{"compound": "rhombohedral ZnMnO3", "space_group": "R3c", "method": "PBE", "calculated lowest direct bandgap [eV]": 0.86}
{"compound": "orthorhombic HgPdO3", "space_group": "Cmmm", "method": "r2SCAN", "net spin moment [μB per atom]": 0.00}
{"compound": "tetragonal Ho5In3", "space_group": "I422", "method": "r2SCAN", "remark": "4f moments left out", "maximum magnetic moment on an individual atom [μ_B]": 0.39, "saturation magnetization [T]": 0.05, "magnitude of the spin polarization at the Fermi level [%]": 5}
{"compound": "orthorhombic BiMnO3", "space_group": "Pnma", "method": "r2SCAN+U", "cell volume per atom [Å³ per atom]": 12.1}
{"compound": "CsBePO4", "space_group": "P-3m1", "method": "r2SCAN", "cell volume per atom [Å³ per atom]": 14.0, "experiment": "CsBePO4 (Pnma): volume = 14.15 Å³/atom (diffraction)"}
{"compound": "orthorhombic ScCrO3", "space_group": "Pnma", "method": "HSE06", "calculated band-gap energy [eV]": 4.34}
{"compound": "rhombohedral Ra2YPaO6", "space_group": "R-3", "method": "r2SCAN", "cell volume per atom [Å³ per atom]": 17.3}
{"compound": "cubic LiPtAl2", "space_group": "Fm-3m", "method": "the RPA on formation and cohesion (on PBE's orbitals)", "formation energy in the random phase approximation [eV/atom]": -0.85}
{"compound": "monoclinic K3NCl6", "space_group": "C2/m", "system": "start: HSE06", "method": "GW (G₀W₀@HSE06)", "calculated band-gap energy [eV]": 5.92}
{"compound": "hexagonal MgNi3B2", "space_group": "P6_422", "method": "r2SCAN", "theoretical density [g/cm3]": 6.26, "decomposition energy ΔE_d (compound minus competing phases) [meV atom⁻¹]": -118, "cohesive energy E_c [eV/atom]": 5.07, "electronic density of states at the Fermi level N(E_F) [per eV per atom]": 0.21}
{"compound": "cubic LiSrLaFeO6", "space_group": "F-43m", "method": "r2SCAN+U", "cell volume per atom [Å³ per atom]": 11.2}
{"compound": "monoclinic NaCaMn2O4", "space_group": "C2/m", "method": "r2SCAN", "E_f [eV/atom]": -2.25}